compound	symmetry	case	functional	remark	result	measured
TaNbN	P4/nmm, no. 129	-	BEEF-vdW	-	B_0 252 GPa	-
NaLaIn2Cl6	R3, no. 146	-	DFT-PBEsol	doubtful	hole effective mass m_h* harmonically averaged over directions 4.131 m_e	-
Mg4SnSiO8	P3m1, no. 156	-	DFT-HSE06	-	theoretical direct gap E_g,dir 4.836 eV	-
C9H6AuClN3PS3	P-1	-	r2SCAN+D3(BJ)	-	theoretical direct gap E_g,dir 3.250 eV	-
SnHfBr6	C2/m, no. 12	-	DFT (LDA)	-	formation energy from the elements -1.45 eV per atom	-
MgZn2HgSe4	I-4, no. 82	-	PET-MAD-S 1.6+D3(BJ) (machine-learned potential)	-	formation energy from the elements -0.85 eV per atom	-
FeCo3Ge	Cmcm, no. 63	under 4 GPa pressure	r2SCAN+rVV10	-	magnetic moment 1.49 Bohr magnetons per atom	-
SbAs	Imm2, no. 44	-	r2SCAN+D3(BJ)	-	theoretical E_g 0.00 eV	SbAs (R3m): band gap = 0 eV (metallic, no gap)